{"formula": "Rb2MnI5Br", "sg": "I4mm", "xc": "HSE03", "volume [Å³ per atom]": 40}
{"formula": "Hf3Si2", "sg": "P4/mbm", "xc": "PET-OMat-S (machine-learned potential)", "volume [Å³ per atom]": 18}
{"formula": "ordered Cs₁.₅Rb₀.₅AuAs₀.₅P₀.₅", "sg": "Pm", "xc": "DFT-r2SCAN", "volume [Å³ per atom]": 35}
{"formula": "lithium zinc bromide", "sg": "P4̄2m", "xc": "DFT-PBEsol", "volume [Å³ per atom]": 27, "expt.": "Li2ZnBr4 (Pnma): volume = 24.79 Å³/atom (diffraction)"}
{"formula": "AgAu2Cu9", "sg": "P-3m1", "xc": "r2SCAN+SOC", "volume [Å³ per atom]": 13}
{"formula": "galena (lead(II) sulfide)", "sg": "Fm3̄m", "case": "(111) biaxial strain, ε = +1%", "xc": "DFT-r2SCAN", "volume [Å³ per atom]": 27, "expt.": "unstrained PbS (Fm-3m): volume = 25.91 Å³/atom (150 K, diffraction)"}
{"formula": "magnesium cyanamide", "sg": "C2/m", "xc": "DFT (LDA)", "volume [Å³ per atom]": 10}
{"formula": "Mg₃Sc₃Au₂", "sg": "P6̄2m", "xc": "DFT-PBEsol", "volume [Å³ per atom]": 21}
{"formula": "LaYAg₂Te₄", "sg": "P2₁", "xc": "DFT-PBEsol", "volume [Å³ per atom]": 30}
{"formula": "ordered In₀.₂Al₀.₈P₀.₂As₀.₈", "sg": "R3m", "case": "+0.75% [0001] uniaxial strain", "xc": "OFR2", "volume [Å³ per atom]": 23}
{"formula": "CaLaNiCu", "sg": "Amm2", "xc": "r2SCAN+rVV10", "volume [Å³ per atom]": 23}
{"formula": "BaZn2AgSi", "sg": "I4mm", "xc": "WC", "volume [Å³ per atom]": 21}
{"formula": "Cs2CuAuO4", "sg": "Amm2", "xc": "DFT-PBEsol", "volume [Å³ per atom]": 23}
{"formula": "corundum-type indium(III) sulfide", "case": "(112̄0) biaxial strain, ε = -3%", "xc": "DFT-HSE06", "volume [Å³ per atom]": 21, "expt.": "unstrained In2S3 (R-3c): volume = 21.83 Å³/atom (diffraction)"}
{"formula": "rocksalt aluminum nitride", "case": "under 5 GPa pressure", "xc": "MEAM (force field)", "volume [Å³ per atom]": 8, "expt.": "AlN (P63mc) at ambient pressure: volume = 10.43 Å³/atom (diffraction)"}
{"formula": "chalcopyrite zinc germanium arsenide", "case": "(110) biaxial strain, ε = +1.2%", "xc": "DFT-r2SCAN", "volume [Å³ per atom]": 23, "expt.": "unstrained ZnGeAs2 (I-42d): volume = 22.40 Å³/atom (diffraction)"}
{"formula": "CsK₂Br₃", "sg": "Immm", "case": "under 4 GPa pressure", "xc": "DFT-PBEsol", "volume [Å³ per atom]": 33}
{"formula": "SrNi₂Si₂", "sg": "I4/mmm", "xc": "HSE03", "volume [Å³ per atom]": 17}
{"formula": "CuAlSn", "sg": "F4̄3m", "xc": "DFT-r2SCAN", "volume [Å³ per atom]": 19}
{"formula": "La₆Al₂CO", "sg": "Fm3̄m", "xc": "DFT-r2SCAN", "volume [Å³ per atom]": 27}
{"formula": "RbMg₄Sb₃", "sg": "P4/mmm", "case": "under 8 GPa pressure", "xc": "LC-ωPBE+SOC", "volume [Å³ per atom]": 25}
{"formula": "Y2Ru4Ge2AsP", "sg": "Amm2", "xc": "PET-OMAD-S (machine-learned potential)", "volume [Å³ per atom]": 17}
{"formula": "Ta2GaC MAX phase", "sg": "P63/mmc", "case": "-1.2% biaxial strain in the (0001) plane", "xc": "r2SCAN+rVV10", "volume [Å³ per atom]": 14}
{"formula": "Zr₇Au", "sg": "P4/mmm", "xc": "DFT-PBEsol", "volume [Å³ per atom]": 21}
{"formula": "ilmenite lithium niobate", "case": "(0001) biaxial strain, ε = -0.5%", "xc": "DFT-PBEsol", "volume [Å³ per atom]": 11, "expt.": "unstrained LiNbO3 (R-3): volume = 11.26 Å³/atom (diffraction)"}
{"formula": "InSbTe2", "sg": "Cm", "xc": "DFT-r2SCAN", "volume [Å³ per atom]": 34}
{"formula": "LaLu₂Cu", "sg": "P4mm", "xc": "HSE12s", "volume [Å³ per atom]": 28}
{"formula": "ordered SnSe₀.₂₅Te₀.₇₅", "sg": "R3̄m", "xc": "DFT-r2SCAN", "volume [Å³ per atom]": 31}
{"formula": "marcasite-type ruthenium dinitride", "xc": "DFT-PBEsol", "volume [Å³ per atom]": 9}
{"formula": "Ni₂AgCuIn₂", "sg": "P3m1", "case": "(112̄0) biaxial strain, ε = -1%", "xc": "HSEsol", "volume [Å³ per atom]": 15}
{"formula": "Ti3MoIr2", "sg": "Cmmm", "case": "-0.5% biaxial strain in the (001) plane", "xc": "r2SCAN+SOC", "volume [Å³ per atom]": 15}
{"formula": "Sn3Si2Ge", "sg": "Cm", "xc": "DFT (LDA)", "volume [Å³ per atom]": 26}